La2Br3Cl3 in P-6 ((3+3) SL) was studied in MACE-MPA-0 (machine-learned potential), where its volume equals 30 Å³/atom.
Within PBE+D3(BJ), Cd2SeTe in P-4m2 is found to have a volume of 32 Å³/atom.
Within Stillinger-Weber (force field), Zn2Cd2Se2TeS in P3m1 ((2+2) SL) is found to have a volume of 26 Å³/atom.
NbTaCN in P3m1 was studied in DFT (r2SCAN), where its volume equals 11 Å³/atom.
PbSnSi2CGe3 in Pmm2 ((1+1) SL) was studied in MACE-MPA-0 (machine-learned potential), where its volume equals 22 Å³/atom.
IrNi in P4/mmm ((1+1) SL) was studied in RPBE, where its volume equals 13 Å³/atom.
Within PET-OMAD-S (machine-learned potential), AgAl in P4/mmm ((3+3) SL) is found to have a volume of 16 Å³/atom. In the lab, AgAl (R-3m) shows a volume of 17.18 Å³/atom (diffraction).
Within PET-OMAD-S (machine-learned potential), IrPd in P-3m1 ((4+4) SL) is found to have a volume of 14 Å³/atom.
Within PET-OMAD-S (machine-learned potential), AlGa2InAs2P2 in Pm ((2+2) SL) is found to have a volume of 23 Å³/atom.
Zn2Hg2SeSTe2 in P3m1 ((1+1) SL) was studied in SevenNet-0 (machine-learned potential), where its volume equals 29 Å³/atom.
Within GFN1-xTB (tight binding), WMoS2Se2 in P-6m2 ((1+1) SL) (remark: doubtful: it relaxed to a cell whose proportions differ from the given one's by over 8%) is found to have a volume of 18 Å³/atom.
Zr4CN3 in C2/m was studied in DFT (r2SCAN), where its volume equals 12 Å³/atom.
Within DFT-PBEsol, CdHgO2 in P4/nmm (2 + 2 superlattice) is found to have a volume of 14 Å³/atom. When CdHgO2 (C2/m) is measured, the volume is 15.04 Å³/atom (diffraction).
Within DFT (r2SCAN), In2Al4As4BiP in P3m1 ((1+1) SL) is found to have a volume of 26 Å³/atom.
Within PBE+D3(BJ), SbTaC2 in P6_3mc is found to have a volume of 18 Å³/atom.
Ga3In3P2As2Sb2 in Pmn2_1 ((2+2) SL) was studied in PET-MAD-S 1.6+D3(BJ) (machine-learned potential), where its volume equals 26 Å³/atom.
Within PET-OMat-S (machine-learned potential), NaLiBi2Te4 in I-4m2 (1 + 1 superlattice) is found to have a volume of 32 Å³/atom.
SnCoCu2 in Cmcm was studied in DFT (LDA), where its volume equals 13 Å³/atom.
In2IBr in Amm2 ((1+1) SL) was studied in DFT (r2SCAN), where its volume equals 35 Å³/atom.
Within PET-OMat-S (machine-learned potential), diamond cubic silicon is found to have a volume of 20 Å³/atom. In the lab, it shows a volume of 20.02 Å³/atom (298 K, diffraction).
Within DFT-PBEsol, NiCuPt2Co2 in Pmm2 ((1+1) SL) is found to have a volume of 12 Å³/atom.
Within PET-OMAD-S (machine-learned potential), ScNbSi2 in Pmn21 is found to have a volume of 16 Å³/atom.
Li2TaNbO6 in R3 (1 + 1 superlattice) was studied in MACE-MPA-0 (machine-learned potential), where its volume equals 11 Å³/atom.
Within DFT (LDA), IrRu in P4/mmm ((1+1) SL) is found to have a volume of 13 Å³/atom.
SnGeSi4 in I-4m2 ((1+1) SL) was studied in vdW-DF, where its volume equals 25 Å³/atom.
MgHgSe2 in P6_3mc was studied in PET-OMAD-S (machine-learned potential), where its volume equals 27 Å³/atom.
Sn2PdNiCu2Ag2 in Pm ((3+3) SL) was studied in DFT-PBEsol, where its volume equals 15 Å³/atom.
Within EAM (force field), PtAg in P4/mmm ((1+1) SL) is found to have a volume of 15 Å³/atom.
ZrNbN2 in P4/mmm was studied in DFT (LDA), where its volume equals 11 Å³/atom.
NaSbSe2 in Pmmn was studied in MACE-MPA-0 (machine-learned potential), where its volume equals 26 Å³/atom.
Within DFT-PBEsol, GeSi2C3 in P63mc is found to have a volume of 11 Å³/atom.
PtIrW4Nb2 in Pm was studied in PET-OMat-S (machine-learned potential), where its volume equals 16 Å³/atom.